According to r2SCAN+D3(BJ), NaAlP$_2$Se$_6$ [C2, #5] has a calculated band gap of 2.38 eV. At the RPA@r2SCAN level, MgSeS [Cm, #8] shows an enthalpy of mixing ΔH$_{mix}$ from the R-3m end members MgSe$_2$ and MgS$_2$ of 10.64 meV atom⁻¹. At the r2SCAN level, intermetallic TiPdNiGa [F-43m, #216] shows a ΔE$_f$ of -0.57 eV per atom. At the r2SCAN level, intermetallic YCu$_4$Zn$_2$ [I4/mmm, #139] (biaxial ε$_∥$ = +2.25%, (001) plane) shows a minimum optical phonon frequency ω$_{min}$ at the Γ point (imaginary modes negative) of 91.93 cm⁻¹. At the CHGNet 0.3.0 (machine-learned potential) level, intermetallic Ti$_3$Co$_2$Ir$_3$ [P-62m, #189] (-3.6% [0001] uniaxial strain, lateral dimensions fixed) shows a total energy per atom referenced to zero strain of 14.20 meV atom⁻¹ and a uniaxial stress (tension positive) of -10.16 GPa. At the r2SCAN level, PbTi$_2$O$_5$ (lead titanium oxide) [Pmmn, #59] (1.5 GPa) (remark: without LO-TO splitting) shows a highest-frequency Γ mode without LO–TO splitting of 861 cm⁻¹. According to BEEF-vdW, CsRb5Au2Br4 [C2/m] (-1.5% biaxial strain in the (001) plane) has a mean atomic volume of 46.3 A^3/atom. At the rMGGAC level, 2H-tungsten ditelluride (biaxial ε$_∥$ = +0.8%, (0001) plane) shows a calculated direct band gap of 1.050 eV. At the SG4 level, Ge3Si2C [P3m1] shows a mean atomic volume of 17.9 A^3/atom. At the HSEsol level, LiLa$_2$RuO$_6$ (lithium lanthanum ruthenium oxide) [C2/m, #12] (remark: not the ground state) shows a v$_t$ (polycrystal) of 2.672 km s⁻¹ and a θ$_D$ from elastic constants of 393.0 K. Experiment gives Ca (Fm-3m) a volume of 43.34 Å³/atom (diffraction). At the PET-OMAD-S (machine-learned potential) level, hexagonal close-packed calcium shows a mean atomic volume of 40.6 A^3/atom. According to HSE06, ZrNbAlC (zirconium niobium aluminum carbide) [P-3m1, #164] has a mean density of states in a window of roughly ±0.2 eV centred on E$_F$ of 0.253 states/eV per atom.